DFT results

We ran HSE12s on CaMgZn (I4mm) (on the lattice of CaMgCu) and found that its computed band gap is 0.00 eV. When FePb₃SeTe₃ (R3m, no. 160) is calculated with AM05 (remark: not the ground state), the computed band gap is 0.00 eV. When Cs₂NaInH₆ (Fm3̄m, no. 225) is calculated with TPSSh, the computed band gap is 2.29 eV. We ran HSE06 on In₂GaAs₂P (Cm, no. 8) and found that its computed band gap is 0.89 eV. When 1T-hafnium disulfide (P3̄m1, no. 164) is calculated with LDA, the computed band gap is 0.86 eV. When it is measured, the band gap is 1.9 eV. When CdSiN₂ (I4̄2d, no. 122) is calculated with HSE06, the computed band gap is 3.01 eV. When TiTaSi₂ (P2/m, no. 10) (in the TiTaAl₂ lattice) is calculated with HISS, the computed band gap is 0.00 eV. When MoAl₅ (P6̄2m, no. 189) is calculated with LDA, the computed band gap is 0.00 eV. We ran optB86b-vdW on ordered In₀.₅Al₀.₅Bi (Pmmn, no. 59) and found that its computed band gap is 0.00 eV. When SrCu₂O₃ (Cmmm, no. 65) (at 10 GPa) is calculated with HSE06, the computed band gap is 0.00 eV. When Ta₄CuAg₂ (Cmmm, no. 65) is calculated with HSE06, the computed band gap is 0.00 eV. We ran HISS on ZnIn₂O₄ (zinc indate) (Cmcm, no. 63) and found that its computed band gap is 3.48 eV. We ran r²SCAN-L on CsNbCl₆ (cesium hexachloroniobate(V)) (R3̄, no. 148) and found that its computed band gap is 2.38 eV. We ran HSE06 on Sn₂PbGeSe₈ (P2/m, no. 10) (strained +1.5% in shear between [100] and [010]) and found that its computed band gap is 0.00 eV. When ordered In₀.₅Ga₀.₅S₀.₅Te₀.₅ (P3̄m1, no. 164) is calculated with HSE06+D3(BJ), the computed band gap is 0.50 eV. We ran HISS+SOC on ordered InP₀.₅As₀.₃₇₅Sb₀.₁₂₅ (P3m1, no. 156) (remark: doubtful: the gap is so narrow that the bands may be crossed or inverted) and found that its computed band gap is 0.14 eV. We ran PBEsol+DMFT on ZnHfPtPd (F4̄3m, no. 216) and found that its computed band gap is 0.00 eV. We ran HSE06 on TiFeO3 (Amm2) (remark: doubtful) and found that its computed band gap is 1.45 eV. When Ga₇NAs₆ (R3, no. 146) is calculated with r²SCAN+D3(BJ)-ATM, the computed band gap is 0.75 eV. We ran HISS on Be₂PN₃ (Cmc2₁, no. 36) (at 10 GPa) and found that its computed band gap is 7.10 eV. When ordered Hg₀.₅Zn₀.₅Te (P4̄m2, no. 115) ((001) in-plane biaxial strain of +3%, no out-of-plane cell relaxation) is calculated with GW (G₀W₀@r²SCAN), the computed band gap is 0.59 eV. We ran HSE06 on ZnS (zinc sulfide) (P3m1, no. 156) and found that its computed band gap is 3.42 eV. As measured, ZnS (sphalerite, F-43m) has a band gap of 3.6 eV (at Γ). We ran HSE06 on In₄Se₃ (tetraindium triselenide) (R3̄m, no. 166) (in the In₄Te₃ lattice) and found that its computed band gap is 0.00 eV. When unstrained In4Se3 (Pnnm) is measured, the band gap is 0.65 eV. We ran HSE06 on ordered Ta₁.₅Nb₀.₅VC₃ (P3m1, no. 156) and found that its computed band gap is 0.00 eV. When Cs₂AgNbSe₄ (Fddd, no. 70) is calculated with HSE06, the computed band gap is 2.71 eV. When InAl3AsSb3 (Cm) (at 2 GPa) is calculated with HSE06, the computed band gap is 1.09 eV. When ZnS2 (Pa-3) is calculated with HSE06, the computed band gap is 2.53 eV. When it is measured, the band gap is 2.7 eV. When HfPt₅Al₄ (P4/mmm, no. 123) is calculated with r²SCAN+SOC, the computed band gap is 0.00 eV. We ran HSE06 on ZnNiH₃ (Pm3̄m, no. 221) and found that its computed band gap is 0.00 eV. We ran SCAN+rVV10 on TaRuP (F-43m) (on the lattice of TaRuAs) and found that its computed band gap is 0.85 eV. When Zr₈Pt₂AgAu (I4/mmm, no. 139) (biaxially strained by -2.4% in the (100) plane) is calculated with r²SCAN-L, the computed band gap is 0.00 eV. When monoclinic lutetium oxide is calculated with LC-ωPBE, the computed band gap is 11.02 eV. Measurements on Lu2O3 (Ia-3) find a band gap of 5.5 eV (optical edge).